| Crystal | Symmetry | System | Theory | Remark | Result | observed |
|---|---|---|---|---|---|---|
| SiGe | #51 | (100) surface plane, 7.8 Å thick hydrogen-passivated film | r²SCAN+SOC | - | valence band maximum below the vacuum level 4.66 eV | - |
| Hf4Zr2S3 | #2 | - | r²SCAN | - | mean separation ⟨d⟩ between hafnium and its 3 closest neighbors 2.589 Å | - |
| Ge3Si13 | #25 | bismuth incorporated on the germanium sublattice (site 3 of 3), with 16.7% bismuth | HSE | - | computed width of the largest electronic gap close to EF 0.639 eV; computed energy of the lowest unoccupied state relative to the highest occupied state 0.000 eV | - |
| V2MoAu | P4/mmm | - | HSE | doubtful: it includes the strain energy of another functional's geometry | ΔEf 0.00 eV per atom | - |
| NbCrN | #129 | - | HISS | - | DOS within ~0.2 eV of EF 0.293 states/eV per atom | - |
| Ca5Ga2N4 | #14 | magnesium incorporated on the calcium sublattice (site 3 of 3), substituted fraction x = 1/20 | r²SCAN | - | a 6.040 Å; b lattice parameter 14.26 Å; unit cell dimension c 4.793 Å; avg. dopant–NN distance (4 neighbors) 2.224 Å; relative change in volume per atom -1.145 % | - |
| CsGeO6I | #149 | neutral native iodine interstitial, relative to the pure elements, supercell of 27 atoms | r²SCAN+D3(BJ)-ATM | - | formation enthalpy 2.28 eV | - |
| Co5Ga6 | C2/m | neutral Co-on-Ga antisite (12-fold site), 33-atom cell | DFT-LDA | doubtful: the run may have ended in a false, metastable or unconverged electronic or spin state | DOS within ~0.4 eV of EF 0.719 states/eV per atom; cell spin magnetic moment 0.000 μB; maximum spin magnetic moment on a single atom 0.000 μB | - |
| YHfSb | #129 | neutral interstitial hydrogen atom, simulation box of 24 atoms | revTPSS | - | DOS within ~0.4 eV of EF 0.722 states/eV per atom | - |
| K2RuBr6 | C2/m | - | PET-OMat-S (machine-learned potential) | - | ΔEf -1.09 eV per atom | - |
| LaYSeS | R3m | Sc substituting for Y, 1 in 7 | HSE | - | DOS within ~0.4 eV of EF 0.352 states/eV per atom | - |
| Rb2NaScBr6 | #87 | iodine incorporated on the bromine sublattice (2-fold site), substituted fraction x = 1/30 | revM06 | - | computed width of the largest electronic gap close to EF 6.284 eV; computed energy of the lowest unoccupied state relative to the highest occupied state 6.284 eV | - |
| CoAg3Cu2 | #156 | (11-20) surface plane, 8.2 Å thick | r²SCAN | - | workfunction 4.20 eV | - |
| La2GeS5 | #55 | neutral germanium vacancy defect, simulation box of 32 atoms | GGA-PBEsol | doubtful | cell spin magnetic moment 0.222 μB; maximum spin magnetic moment on a single atom 0.051 μB | - |
| TiRu2Ni2Al3 | #8 | - | r²SCAN+rVV10+SOC | - | DOS within ~0.4 eV of EF 0.426 states/eV per atom | - |
| Ti4W4C5 | R3m | B substituting for C (site 2 of 3), 1 in 10 | r²SCAN | - | substitutional energy 0.41 eV | - |
| Ca6PdSb2 | #189 | tin incorporated on the antimony sublattice, with 25% tin | r²SCAN | - | DOS within ~0.4 eV of EF 0.609 states/eV per atom | - |
| Zr3GeO | #63 | (110) surface plane, 10.1 Å thick | r²SCAN+D3(BJ) | - | DOS within ~0.2 eV of EF 0.669 states/eV per atom | - |
| CaZrIr2Al | #119 | (100) surface plane, 4.2 Å thick | r²SCAN+SOC | doubtful: it includes the strain energy of another functional's geometry | surface energy σ 1.42 J/m^2 | - |
| MgNi4Sb | #216 | indium incorporated on the magnesium sublattice, substituted fraction x = 1/4 | DFT-LDA | - | DOS within ~0.4 eV of EF 0.980 states/eV per atom | - |
| Sc2O | #164 | - | r²SCAN | - | volume 15.7 A^3/atom | - |
| dipotassium polonide | #225 | - | AK13 | - | computed width of the largest electronic gap close to EF 4.982 eV; computed energy of the lowest unoccupied state relative to the highest occupied state 4.982 eV | - |
| Li2CuSn2 | - | (001) surface slab, ~10 Å thick | GGA-PBEsol | - | a 4.392 Å; b lattice parameter 4.392 Å; mean distance to the closest neighbouring atom 2.607 Å; geometric thickness (center to center of the outermost atoms) 8.028 Å | - |
| UPt3 | P63/mmc | (0001) surface, 9.9 Å film | PBEsol+SOC | doubtful | net magnetization 0.25 μB per atom | - |
| PtCu5Zn6 | Immm | - | GGA-PBEsol | - | bulk modulus 146 GPa | - |
| Co5CuAl6 | Cmmm | neutral Co vacancy (site 2 of 3), 36-atom cell, from the pure elements | MS1 | doubtful: it includes the strain energy of another functional's geometry | formation enthalpy 1.76 eV | - |
| In2AlSb3 | #36 | magnesium incorporated on the aluminum sublattice, substituted fraction x = 1/4 | HSE | - | DOS within ~0.4 eV of EF 0.253 states/eV per atom | - |
| Sc4Rh2Ga | #166 | zinc incorporated on the gallium sublattice, substituted fraction x = 1/4 | r²SCAN | - | a 4.590 Å; unit cell dimension c 21.98 Å; avg. dopant–NN distance (14 neighbors) 2.987 Å; relative change in volume per atom -0.110 % | - |
| PdSe2 | Pa-3 | Al substituting for Pd, 1 in 8 | SevenNet-l3i5 (machine-learned potential) | - | substitutional energy -0.87 eV | - |
| YCu4 | I4/mmm | (001) surface, 4.4 Å film | BEEF-vdW | doubtful: it includes the strain energy of another functional's geometry | surface energy σ 1.14 J/m^2 | - |
| NbTe4 | P4/mcc | - | r²SCAN+SOC | - | volume 30.3 A^3/atom | volume = 28.88 Å³/atom (diffraction) |
| Na5Li3 | #229 | magnesium incorporated on the sodium sublattice (next to 8 Na), substituted fraction x = 1/20 | AM05 | - | DOS within ~0.4 eV of EF 0.510 states/eV per atom | - |